compound & symmetry & case & method & remark & result & observed \\
\hline
Sc3O & P63/mcm & neutral Sc vacancy, 24-atom cell, Sc-rich & PET-MAD-S 1.6 (machine-learned potential) & - & formation energy 2.0 eV & - \\
Cu2GaBSeS3 & Cc & - & PET-MAD-S 1.6 (machine-learned potential) & - & formation energy -0.5 eV per atom & - \\
Nb3Ni5Sb5 & C2 & - & PBEsol & - & bulk modulus 127 GPa & - \\
La3In2Ge (10-10) & P-3m1 & 9.3 Å film & r2SCAN & - & mean distance to the nearest neighbour 3.142 Å; distance between the film's outermost nuclei 7.710 Å; shortest distance between two atoms 3.064 Å & - \\
La2WMoC3 & Cm & - & optPBE-vdW & - & density of states within about 0.4 eV of the Fermi level 0.500 states/eV per atom & - \\
CeN & Fm-3m & (110) surface, 7.1 Å film & r2SCAN & - & surface energy 1.7 J/m² & - \\
demicheleite-(I) (BiSI) & Pnma & neutral Bi vacancy, 24-atom cell, from the pure elements & LDA & - & formation energy 2.9 eV & - \\
NiCu4Al2 & Cm & - & EAM (force field) & - & volume 13 Å³ per atom & - \\
Na2H6PtO6 & P-3 & atomically thin sheet, 2 layers & HSE06+D3 & - & height between the outermost atoms 8.295 Å; mean spacing of the layers 4.620 Å & - \\
Fe4CoPd2Ni & P4mm & (110) surface, 7.5 Å film & PBEsol & - & calculated band gap 0.0 eV & - \\
TaW2Mo (1 1 0) & Fm-3m & 4.5 Å film & EAM (force field) & - & surface energy 2.3 J/m² & - \\
SrFeO2Cl (1 0 0) & C2/m & 9.5 Å film & HSE12s & not the ground state & electron affinity 4.5 eV & - \\
Mg3IrCu2 & P-3m1 & - & SevenNet-l3i5 (machine-learned potential) & - & bulk modulus 98 GPa & - \\
CoVO4 & Cmcm & - & evGW0@r2SCAN & - & calculated widest gap near the Fermi level 2.494 eV; calculated gap between filled and empty levels 2.494 eV & - \\
MgNiSn2 & Cmmm & - & PBEsol & - & volume 21 Å³ per atom & - \\
Ca2MgNi2O6 & Amm2 & - & r2SCAN & - & formation energy -2.1 eV per atom & - \\
Y3IrPd2Al3 (10-10) & P-62m & 18.1 Å film & PBEsol & - & surface energy 1.5 J/m² & - \\
Sr2CdBiSb & Cmc2_1 & - & MACE-MPA-0 (machine-learned potential) & - & bulk modulus 27 GPa & - \\
Y3Ni2Si2 (0 1 0) & Immm & 4.1 Å film & PBEsol & - & surface energy 1.5 J/m² & - \\
Ni3Sn4 & R-3m & neutral Ni vacancy (next to 2 Ni and 6 Sn), 28-atom cell, Sn-rich & PET-OMat-S (machine-learned potential) & - & formation energy 0.5 eV & - \\
ordered Cd0.6Zn0.4Te & I-4m2 & - & r2SCANh+SOC & - & calculated widest gap near the Fermi level 1.529 eV; calculated gap between filled and empty levels 1.529 eV & Cd0.6Zn0.4Te (alloy, F-43m): band gap 1.84 eV (film, 4.5 K, exciton photoluminescence plus binding energy) \\
La2Ni3ZnSi4 & P-4m2 & neutral Si interstitial, 30-atom cell, from the pure elements & r2SCAN & - & formation energy 1.8 eV & - \\
HfTi3C2N2 & P4/mmm & neutral C-on-N antisite (next to 6 Ti), 32-atom cell & vdW-DF3-opt2 & - & density of states within about 0.4 eV of the Fermi level 0.297 states/eV per atom & - \\
YbBi2O4I & P4/mmm & neutral O-site vacancy, 32-atom cell & r2SCAN & - & mean outward shift of the defect site's first shell of neighbours 0.171 Å; largest shift of a host atom 0.203 Å & - \\
Sc3Sn & Pm-3m & - & PET-OMAD-S (machine-learned potential) & - & volume 22 Å³ per atom & - \\
TaMoN & P4/nmm & Ag-for-Ta substitution, 1 in 8 & r2SCAN & - & density of states within about 0.4 eV of the Fermi level 0.299 states/eV per atom & - \\
TaNbMo4P6 & P-6m2 & Sb-for-P substitution (next to 3 Mo and 3 Ta), 1 in 18 & HSE12s & - & density of states within about 0.4 eV of the Fermi level 0.373 states/eV per atom & - \\
ZrTi2WN2 & Amm2 & (010) surface, 10.4 Å film & MS0 & - & work function 3.5 eV & - \\
CaZnPH & P6_3mc & - & r2SCAN+rVV10 & - & volume 16 Å³ per atom & - \\
TiTa2Nb6 & C2/m & neutral Ta-site vacancy, 36-atom cell, from the pure elements & PBEsol & - & formation energy 2.9 eV & - \\
B33 ZrAl & - & Na-for-Zr substitution, 1 in 12 & optB88-vdW & - & density of states within about 0.4 eV of the Fermi level 0.788 states/eV per atom & - \\
LuF3 & Pm-3m & neutral Lu vacancy, 32-atom cell & DD-r2SCANH & - & calculated gap between filled and empty levels 7.713 eV; net spin moment of the cell 3 μB; largest spin moment on one atom 0.508 μB & - \\